Calculated properties

UIr2Ge2 (I4/mmm)
functional: DFT (PBEsol)
remark: not the ground state
net spin moment: 0.4 μB/atom

Mn2FeCoNi2 (P3m1)
functional: DFT (PBEsol)
net spin moment: 1.9 μB/atom

RuNi2Ga (P4/mmm), on the lattice of FeNi2Ga
functional: PBEsol+SOC
remark: doubtful
net spin moment: 0.1 μB/atom

Y6Fe4AgAu (I4/mmm)
functional: r2SCAN meta-GGA
remark: doubtful: it relaxed to a cell whose proportions differ from the given one's by over 8%
net spin moment: 0.6 μB/atom

fct PtCo
functional: DFT (PBEsol)
remark: not the ground state
net spin moment: 0.0 μB/atom
measured: net moment = 1.2 μB/atom

CuBi2O6 (C2)
functional: BEEF-vdW
net spin moment: 0.0 μB/atom

HfTaMn2 (Fm-3m)
functional: r2SCAN meta-GGA
net spin moment: 0.1 μB/atom

VW3S3Se5 (P3m1)
functional: r2SCAN+D3(BJ)
net spin moment: 0.1 μB/atom

EuZnSbF (P4/nmm), +0.75% shear strain between [001] and [100]
functional: HSE06 hybrid DFT
net spin moment: 1.8 μB/atom

VSnS2Se2 (P-3m1)
functional: vdW-DF-cx
net spin moment: 0.2 μB/atom

Mn13Fe3 (Amm2), +1.2% biaxial strain in the (100) plane
functional: DFT (PBEsol)
remark: doubtful
net spin moment: 0.1 μB/atom

FeCoSe (P-3m1)
functional: r2SCAN+D3(BJ)
net spin moment: 1.7 μB/atom

V2CrRh9 (P4/mmm)
functional: HSE06 hybrid DFT
net spin moment: 0.3 μB/atom

Sc4Fe2O (I4/mmm), on the lattice of Sc4Ga2O
functional: DFT (PBEsol)
net spin moment: 0.3 μB/atom

Hf4CrCN4 (I4mm)
functional: HSE06 hybrid DFT
net spin moment: 0.3 μB/atom

Ta2MnPd9 (P4/mmm)
functional: DFT (PBEsol)
net spin moment: 0.4 μB/atom

NbCo4Ti5 (P4/mmm), at 6 GPa
functional: r2SCAN meta-GGA
remark: doubtful
net spin moment: 0.3 μB/atom

Ag2CoAu9 (C2/m)
functional: HSE06 hybrid DFT
net spin moment: 0.2 μB/atom

MgFe2O3 (Immm), on the lattice of MgCu2O3
functional: HSE06 hybrid DFT
net spin moment: 1.3 μB/atom

MnAg3 (P4/mmm)
functional: DFT (PBEsol)
net spin moment: 0.0 μB/atom

Co3Cu2 (R-3m)
functional: TM
net spin moment: 1.0 μB/atom

YMn2Co2 (I4/mmm), +1% biaxial strain in the (110) plane
functional: vdW-DF2
remark: doubtful
net spin moment: 0.0 μB/atom

Ni7Cd (Fm-3m)
functional: DFT (PBEsol)
remark: doubtful
net spin moment: 0.4 μB/atom

Fe2IrRh3Pt3 (Cm)
functional: HSE06 hybrid DFT
remark: not the ground state
net spin moment: 1.1 μB/atom

MnV2B4 (Immm), on the lattice of MnFe2B4
functional: DFT (PBEsol)
net spin moment: 0.2 μB/atom

MoFe3 (Pm-3m)
functional: MS-B86bl
net spin moment: 0.5 μB/atom

TmMg3 (Pm-3m)
functional: rMS-RPBEl
remark: doubtful: the run may have ended in a false, metastable or unconverged electronic or spin state
net spin moment: 0.3 μB/atom

Co3Sn2AgIn2 (R3m)
functional: BEEF-vdW
net spin moment: 0.1 μB/atom

FeNi5 (P4/mmm), +3% biaxial strain in the (001) plane, other dimensions held
functional: EV93
net spin moment: 1.0 μB/atom

HNiOCl (Cm), spins parallel
functional: r2SCAN meta-GGA
net spin moment: 0.5 μB/atom

GdAu2Mg (Fm-3m), on the lattice of GdAu2Li
functional: TASK
net spin moment: 1.9 μB/atom

MgMn3Se2Te2 (P3m1)
functional: r2SCAN meta-GGA
net spin moment: 1.9 μB/atom